crystal, symmetry, case, functional, remark, result, experimental value
CsRbCaFI3, Imm2, -, r²SCAN, -, density 3.900 g/cm³; mean distance to the nearest neighbour 3.079 Å; lattice constant a 4.445 Å; lattice constant b 6.291 Å; lattice constant c 20.05 Å; mean distance from the F site to its 2 nearest neighbours 2.223 Å, -
trigonal Si₅C, P3m1, under 2 GPa, r²SCAN, without LO-TO splitting, highest zone-center phonon frequency 745 cm⁻¹, -
orthorhombic Nb₃W₃Mo₃Mn₂Fe, Imm2, -, HSE06, doubtful, volume 16 Å³ per atom, -
orthorhombic ordered Ta₂.₅Nb₁.₅Pt, Amm2, -, PBEsol, -, formation energy -0.2 eV per atom, -
tetragonal ordered Hf₀.₅Zr₁.₅Ag, P4mm, -, PET-OMAD-S (machine-learned potential), -, lowest optical phonon at the zone centre (negative if imaginary) 65.96 cm⁻¹, -
monoclinic ordered AlGaS₂.₅Se₀.₅, C2, -, SevenNet-l3i5 (machine-learned potential), -, shear modulus (Hill average) 27.82 GPa; Young's modulus (Hill average) 75.39 GPa; Poisson's ratio (Hill average) 0.355; longitudinal speed of sound in a polycrystal 5.675 km/s; transverse speed of sound in a polycrystal 2.692 km/s; elastic Debye temperature 339.6 K, -
orthorhombic Ta₄Nb₄MnFe, Cmmm, +1.6% [010] uniaxial strain, PBEsol, without LO-TO splitting, highest zone-center phonon frequency 256 cm⁻¹, -
Ga2NSb, Pmc21, "+2.4% uniaxial strain along [100], other dimensions held", optPBE-vdW, -, "density of states within about 0.2 eV of the Fermi level 0.223 states/eV per atom; energy relative to the unstrained cell 3.623 meV/atom; uniaxial stress, positive in tension 2.424 GPa", -
trigonal CoCuSn₂, P-3m1, -, PBEsol, -, volume 17 Å³ per atom, -
bcc Au, -, -, r²SCAN, -, volume 18 Å³ per atom, Au (Fm-3m): volume 16.96 Å³/atom (diffraction)
monoclinic BaAs₂P, C2/m, -, revTPSS, doubtful: it includes the strain energy of another functional's geometry, formation energy -0.7 eV per atom, -
SnSe, I4/mmm, at 2 GPa, rVV10, -, density of states within about 0.2 eV of the Fermi level 0.143 states/eV per atom, -
TlLiZn3O4, Cm, -, LDA, -, calculated smallest direct gap 1.723 eV, -
orthorhombic Cs₂ZnCl₃F₂, Amm2, -, MS-B86bl, -, calculated band gap 0.0 eV, -
Sc6In3PN2, C2/m, -, HSE06, -, longitudinal speed of sound in a polycrystal 5.908 km/s; transverse speed of sound in a polycrystal 3.469 km/s; elastic Debye temperature 432.1 K, -
rhombohedral Sc₂CS, R-3m, in the unit cell of Sc₂NS, PBEsol, doubtful, "Drude plasma energy (along c) 2.010 eV; resistivity times mean free path, ρλ (along c) 69.83 10⁻¹⁶ Ω m²", -